| Crystal | Symmetry | System | Method | Remark | Result | observed |
|---|---|---|---|---|---|---|
| In3Au | No. 225 | - | rSCAN | doubtful: it includes the strain energy of another functional's geometry | ΔE_mix vs. Im-3m Au and Im-3m In -21.64 meV/atom | - |
| Sn3Ge2Si2 | No. 1 | arsenic replacing silicon (next to 3 Ge and 1 Si), substituted fraction x = 1/8 | r²SCAN | - | unit cell dimension a 4.305 Å; b-axis length 9.415 Å; unit-cell parameter c 10.33 Å; average distance from the dopant site to its 4 nearest neighbors 2.553 Å; volumetric strain based on volume per atom 0.928 % | - |
| VNi7 | Fm-3m | W substituting for V, 1 in 4 | r²SCAN | doubtful | unit cell dimension a 7.020 Å; average distance from the dopant site to its 12 nearest neighbors 2.500 Å; volumetric strain based on volume per atom 0.846 % | - |
| HfZrN2 | Pmmn | - | PBEsol | - | bulk elastic modulus 279 GPa | - |
| Sr2CuFeO3S | No. 129 | - | PBEsol | doubtful: a reported test of magnetic order or of stability may not show what is said of it | net spin moment 0.5 μ_B/atom | - |
| Mg4Ag2Cu | No. 166 | neutral missing silver atom, calculated in a cell of 28 atoms | r²SCAN | - | average outward displacement of the defect's nearest neighbors -0.020 Å; largest displacement magnitude among host-lattice atoms 0.248 Å | - |
| Ba2N2F | C2/c | - | PBEsol | - | bulk elastic modulus 44 GPa | - |
| Mg2Ru2P | C2/m | neutral O interstitial, 30-atom cell | PBEsol | - | density of electronic states g(E) within roughly 0.4 eV on either side of the Fermi level 0.414 states/eV per atom | - |
| HfZrCTe | No. 164 | neutral missing carbon atom (next to 6 Zr), calculated in a cell of 32 atoms | OFR2 | - | density of electronic states g(E) within roughly 0.4 eV on either side of the Fermi level 0.372 states/eV per atom | - |
| double perovskite La2FeCoO6 | No. 148 | - | HSE06 | - | calculated electronic band gap 3.1 eV | - |
| Sr3Cu2Ge3 | No. 63 | (001) slab, 7.9 Å thin film | HSE12s | - | calculated electronic band gap 0.0 eV | - |
| ordered W0.5Mo0.5S0.5Te1.5 | No. 156 | antimony replacing sulfur (next to 3 Mo), substituted fraction x = 1/6 | r2SCAN+rVV10 | - | substitution energy E_sub 1.8 eV | - |
| Ir3Ni | P4/mmm | (110) surface, 3.8 Å film | vdW-DF-cx | - | density of electronic states g(E) within roughly 0.2 eV on either side of the Fermi level 1.891 states/eV per atom | - |
| iron diantimonide | No. 58 | (010) slab, 9.6 Å thin film | r2SCAN+rVV10 | doubtful: it includes the strain energy of another functional's geometry | surface formation energy 1.0 J m⁻² | - |
| Zr2B | C2/m | - | mBEEF | - | E_f -0.4 eV/atom | - |
| HfLiAu3Hg | No. 8 | - | HSE06 | - | density of electronic states g(E) within roughly 0.4 eV on either side of the Fermi level 0.296 states/eV per atom | - |
| La8Ge5Bi | No. 82 | neutral missing lanthanum atom (10-fold site), supercell size: 28 atoms, reference: pure elements | SevenNet-0 (machine-learned potential) | - | formation energy 1.7 eV | - |
| alpha′-Ag3In | - | nickel replacing silver, substituted fraction x = 1/24 | r²SCAN | - | unit cell dimension a 4.167 Å; average distance from the dopant site to its 12 nearest neighbors 2.887 Å; volumetric strain based on volume per atom -1.275 % | - |
| WMoCr | No. 156 | neutral missing tungsten atom (14-fold site), calculated in a cell of 36 atoms | PBEsol | - | density of electronic states g(E) within roughly 0.4 eV on either side of the Fermi level 0.724 states/eV per atom | - |
| KGa3 | No. 22 | tin replacing gallium (5-fold site), substituted fraction x = 1/18 | LDA | - | calculated HOMO-LUMO energy gap ΔEHL 0.000 eV | - |
| CoAsO4 | No. 12 | sheet, layer number N = 1 | rVV10 | - | ionization energy 7.4 eV | - |
| rock-salt niobium carbide | No. 225 | sulfur replacing carbon, substituted fraction x = 1/27 | PBEsol | - | density of electronic states g(E) within roughly 0.4 eV on either side of the Fermi level 0.370 states/eV per atom | - |
| Pd3Se | No. 82 | (100) slab, 12.6 Å thin film | PBEsol | doubtful: the cells may differ in a second way, such as a distortion that only some of them made, so their differences needn't come from the stated change | workfunction 5.0 eV | - |
| Mn2Sn3O8 | C2/m | (100) surface, 10.0 Å film | WC | - | net spin moment 0.8 μ_B/atom | - |
| La6SiP2Se3 | No. 12 | - | r²SCAN | - | unit cell dimension a 18.93 Å; b-axis length 4.323 Å; unit-cell parameter c 8.692 Å | - |
| alpha-RuP4 | P21/c | (010) surface, 11.6 Å film | HSEsol | - | calculated electronic band gap 0.9 eV | bulk RuP4 (r, CdP4 type, P21/c): band gap 0.38 eV (powder, 300 to 500 K, thermal gap, twice the resistivity activation energy, resistivity vs temperature) |
| FeIrCo4 | No. 47 | aluminum replacing iron, substituted fraction x = 1/6 | PBEsol | not the ground state | unit cell dimension a 2.555 Å; b-axis length 3.479 Å; unit-cell parameter c 7.546 Å; average distance from the dopant site to its 12 nearest neighbors 2.517 Å; volumetric strain based on volume per atom 0.141 % | - |
| Ti2ZnN MAX phase | - | carbon replacing nitrogen, substituted fraction x = 1/8 | PBEsol | - | substitution energy E_sub 2.0 eV | - |
| La2PoH4 | No. 166 | neutral interstitial copper atom, supercell size: 49 atoms, reference: pure elements | r2SCAN+rVV10 | - | formation energy 1.5 eV | - |
| ordered Hf0.25Ti0.75Ge0.5Si1.5 | No. 5 | - | PBEsol | - | density of electronic states g(E) within roughly 0.4 eV on either side of the Fermi level 0.350 states/eV per atom | - |
| MnBi2Te4 | No. 2 | neutral bismuth-on-tellurium antisite defect (site 3 of 4), calculated in a cell of 28 atoms | r2SCAN+rVV10 | not the ground state | calculated largest gap near EF 0.296 eV; calculated HOMO-LUMO energy gap ΔEHL 0.000 eV | undoped MnBi2Te4 (R-3m): band gap 0.17 eV (single crystal, 30 K, infrared interband onset) |
| Zr4AlN2 | Cmcm | Cl substituting for N, 1 in 8 | r²SCAN | doubtful | substitution energy E_sub 2.6 eV | - |